Computed values

With HSE06@PBE, we obtain for MgZnCl4 (P2/m) a calculated bandgap energy of 5.80 eV. Calculations on Ga2NI (P-6m2) (on the lattice of Ga2NBr) with HSE03 yield a calculated bandgap energy of 0.00 eV. Calculations on ZnCdSe2 (R3m, rhombohedral) with HSE06@PBE yield a calculated bandgap energy of 1.58 eV. As measured, ZnCdSe2 (alloy, F-43m) has a band gap of 2.1 eV (experimental value quoted from Adachi's 2009 compilation). With optB86b-vdW, we obtain for PdSeS (P21/c) (-1% uniaxial strain along [001]) a calculated bandgap energy of 0.00 eV. In the lab, unstrained PdSeS (alloy, Pbca) shows a band gap of 0.65 eV. Calculations on α-quartz SiO2 (+1% (0001) biaxial strain) with HSE06@PBE yield a calculated bandgap energy of 7.62 eV. Experiment gives unstrained SiO2 (quartz, P3121) a band gap of 9.0 eV (approximate). Calculations on InPS4 (I-4, tetragonal) (+1.5% [001] uniaxial strain) with PBE0@PBE yield a calculated bandgap energy of 4.09 eV. When unstrained InPS4 (I-4) is measured, the band gap is 3.44 eV. Calculations on Mg2CaSb2 (P-3m1, trigonal) (+1% [11-20] uniaxial strain) with GW (G₀W₀@LDA) yield a calculated bandgap energy of 1.32 eV. With PBE0, we obtain for berthierite (FeSb2S4) (biaxially strained by +2.4% in the (001) plane, cell otherwise fixed) a calculated bandgap energy of 2.50 eV. Calculations on GaP (R-3m, rhombohedral) (biaxially strained by +1.5% in the (0001) plane, cell otherwise fixed) with GW (G₀W₀@PBE) yield a calculated bandgap energy of 1.39 eV. In the lab, unstrained GaP (phase not stated) shows a band gap of 2.25 eV (300 K, thermal band gap). Calculations on Al3Ga3Au2 (P-4m2, tetragonal) with DFT (PBEsol) yield a calculated bandgap energy of 0.00 eV. Calculations on NbLaO4 (Cmmm, orthorhombic) with HSE06@PBE yield a calculated bandgap energy of 3.91 eV. When NbLaO4 (monoclinic fergusonite, C2/c) is measured, the band gap is 4.35 eV (powder, UV-vis diffuse reflectance). Calculations on TiO2-II (Pbcn, orthorhombic) (biaxially strained by +3% in the (010) plane, cell otherwise fixed) with PW91 yield a calculated bandgap energy of 2.25 eV. Measurements on TiO2 (Pbcn) find a band gap of 3.18 eV (powder, nanostructure, valence-loss EELS and UV-VIS diffuse reflectance). Calculations on Sn2CSe6 (C222, orthorhombic) (pressure: 3 GPa) with PBE+D3(BJ) yield a calculated bandgap energy of 0.00 eV. Calculations on an atomically thin sheet of BiSbTe3 (+1.5% in-plane biaxial strain) with DFT (PBE) yield a calculated bandgap energy of 0.61 eV. Calculations on BiAu2Ag (F-43m, cubic) with WC yield a calculated bandgap energy of 0.00 eV. With DFT (PBEsol), we obtain for SnCdO3 (Pnma, orthorhombic) a calculated bandgap energy of 0.83 eV. Measurements on SnCdO3 (Pnma) find a band gap of 3.0 eV (powder).